Calculated properties

HSE06 hybrid DFT predicts that Al1 Mn2 (Fmmm) has a calculated band gap of 0.00 eV. MS0 gives CuAlSeTe (Cc) a calculated band gap of 1.54 eV. r²SCANh gives Bi1 Ge2 Sb3 Te8 (Pm) a calculated band gap of 0.78 eV. DFT-LDA gives a 2D sheet of Mo1 S3 Se1 V1 (Cm) (1 ML) a calculated band gap of 0.00 eV. DFT (PBEsol) predicts that As2 Ga1 In4 Sb3(100) (I-4m2) (4.4 Å thick film) has a calculated band gap of 0.38 eV. r2SCAN meta-GGA predicts that Cd2 Nb2 Ta1 (I4/mmm) has a calculated band gap of 0.00 eV. DFT-LDA predicts that Mg1 Mo2 Si2 (P4/mbm) has a calculated band gap of 0.00 eV. HSE06 hybrid DFT gives the (110) surface of LaAuCuGa2 (P4/nmm) (4.3 Å film) a calculated band gap of 0.00 eV. Experiment gives bulk TiAl (P4/mmm) a band gap of 0 eV (metallic, no gap). HSE06 hybrid DFT gives titanium aluminide(010) (Pmma) (9.7 Å thick film) a calculated band gap of 0.00 eV. HSEsol gives Ge1 Sc2 Te4 (I-4m2) a calculated band gap of 0.81 eV. HSEsol gives Ba2 O6 Sb1 Tb1 (Fm-3m) a calculated band gap of 4.13 eV. HSE12s gives Cl5 Cs2 Mo1 O1(100) (I4mm) (7.2 Å thick film) a calculated band gap of 3.26 eV. r2SCAN meta-GGA gives Cr1 Mo8 W2 (C2/m) a calculated band gap of 0.00 eV. r²SCAN+D3(BJ) predicts that Cu6 In1 Sn1(11-20) (P-6m2) (13.6 Å thick film) has a calculated band gap of 0.00 eV. vdW-DF2 predicts that a sheet of NbVS5 (P21/m) (1 layer) has a calculated band gap of 0.00 eV. PBEsol+D3(BJ) gives Ga2 Sn1 Sr1 Zn1 (Imm2) a calculated band gap of 0.00 eV. HSE06 hybrid DFT predicts that Ag3 Mn1 Se4(100) (I-42m) (14.6 Å thick film) has a calculated band gap of 0.00 eV. r2SCAN meta-GGA predicts that a thin (100)-oriented layer of Fe2 Ni1 Pd3 (approximately 12 Å in thickness, {112}-oriented in the parent tetragonal frame, ruthenium in place of the outermost iron) has a calculated band gap of 0.00 eV. HSE06 hybrid DFT predicts that Ba1 P1 Pd1 (P-6m2) has a calculated band gap of 0.00 eV. HSE06 hybrid DFT predicts that a (001) film of NbRh (about 11 Å thick, with V for the outermost Nb) has a calculated band gap of 0.00 eV. HSE06 hybrid DFT predicts that Pt5Pd (P4/mmm) has a calculated band gap of 0.00 eV. HSE06 hybrid DFT gives Mg3PdAl (Pmmn) a calculated band gap of 0.00 eV. HSE03 gives Sn1 Ta1(001) (P2_13) (13.5 Å thick film) a calculated band gap of 0.00 eV. AM05 predicts that dicopper tin trisulfide(100) (Cmc2_1) (11.4 Å thick film) has a calculated band gap of 0.45 eV.